Cu2HgSiS4 (space group I-42m) by r2SCAN meta-GGA → average volume per atom 19.2 Å³ per atom
GaAl(PO4)2 (space group C2) by r2SCAN meta-GGA → average volume per atom 14.2 Å³ per atom
Li4Ca3Si2N6 (space group C2/m) by r2SCAN meta-GGA → average volume per atom 11.1 Å³ per atom
Ca3Al2Ge3O12 garnet by r2SCAN meta-GGA → average volume per atom 11.1 Å³ per atom
Sr2NbO4 (strontium niobium oxide) (space group I4/mmm, #139) by r2SCAN meta-GGA → average volume per atom 14.6 Å³ per atom
layered perovskite NaYTiO4 (space group Pbcm, #57) by r2SCAN meta-GGA → average volume per atom 12.4 Å³ per atom
V-Au compound V8Au (space group I4/mmm, #139) by r2SCAN meta-GGA → average volume per atom 13.7 Å³ per atom
V5CAs3 (space group P63/mcm) by r2SCAN meta-GGA → average volume per atom 12.8 Å³ per atom
Ba8Sb4H2O (space group I4/mmm) by r2SCAN+rVV10 → average volume per atom 33.8 Å³ per atom
CsHgBr3 (cesium mercury bromide) (space group P3_121, #152) by r2SCAN+rVV10 → average volume per atom 35.9 Å³ per atom; vs measured: CsHgBr3 (P32): volume = 37.04 Å³/atom (296 K, diffraction)
Sr3Fe2RuO9 (strontium iron ruthenium oxide) (space group P-3m1, #164) by r2SCAN+U → average volume per atom 11.9 Å³ per atom
RuP2O7 (space group P-1, #2) by r2SCAN meta-GGA → average volume per atom 12.6 Å³ per atom
CaCo2Si2 (calcium cobalt silicide) (space group I4/mmm, #139) by r2SCAN meta-GGA → average volume per atom 14.8 Å³ per atom
BaY2Se4 (barium yttrium selenide) (space group Pnma, #62) by r2SCAN+rVV10 → average volume per atom 28.7 Å³ per atom
KNiP3O9 (space group R3, #146) by r2SCAN+U → average volume per atom 14.7 Å³ per atom; vs measured: volume = 14.58 Å³/atom (diffraction)
AgAuAl2O4 (silver gold aluminum oxide) (space group P-6m2, #187) by r2SCAN meta-GGA → average volume per atom 11.1 Å³ per atom
rock-salt ytterbium monoselenide by r2SCAN+rVV10 → average volume per atom 24.2 Å³ per atom; vs measured: volume = 26.09 Å³/atom (diffraction)
B19 MoPt by r2SCAN meta-GGA → average volume per atom 15.1 Å³ per atom
Mg3Ti9O20 (space group P1) by r2SCAN+U → average volume per atom 11.5 Å³ per atom
Pd3V2S8 (palladium vanadium sulfide) (space group P-3m1, #164) by r2SCAN+rVV10 → average volume per atom 22.1 Å³ per atom
beta-BaCu4S3 by r2SCAN meta-GGA → average volume per atom 18.0 Å³ per atom; vs measured: volume = 18.24 Å³/atom (diffraction)
AgHg2InS4 (silver mercury indium sulfide) (space group I-42m, #121) by r2SCAN+rVV10 → average volume per atom 24.9 Å³ per atom
chromium dinitride (space group P6_3/mmc, #194) by r2SCAN meta-GGA → average volume per atom 7.8 Å³ per atom
BaAsF5 (space group Pbcm, #57) by r2SCAN meta-GGA → average volume per atom 16.9 Å³ per atom
Co4SnS8 (cobalt tin sulfide) (space group F-43m, #216) by r2SCAN meta-GGA → average volume per atom 17.8 Å³ per atom
gadolinium zirconate (space group C2/m, #12) by r2SCAN meta-GGA → average volume per atom 16.8 Å³ per atom
Sc5Ge3 (scandium germanide) (space group P6_3/mcm, #193) by r2SCAN meta-GGA → average volume per atom 20.1 Å³ per atom
SrLa2S2F4 (space group I4/mmm, #139) by r2SCAN meta-GGA → average volume per atom 18.1 Å³ per atom
Fe(H2PO4)2·2H2O (space group P21/c) by r2SCAN+U+rVV10 → average volume per atom 8.9 Å³ per atom
Na3AuO2 (sodium gold oxide) (space group P4_2/mnm, #136) by r2SCAN meta-GGA → average volume per atom 17.7 Å³ per atom; vs measured: volume = 17.97 Å³/atom (diffraction)
FrAuCl3 (francium gold chloride) (space group I4/mmm, #139) by r2SCAN+rVV10 → average volume per atom 29.7 Å³ per atom
Sc4AsTe3 (space group Cmmm, #65) by r2SCAN meta-GGA → average volume per atom 24.3 Å³ per atom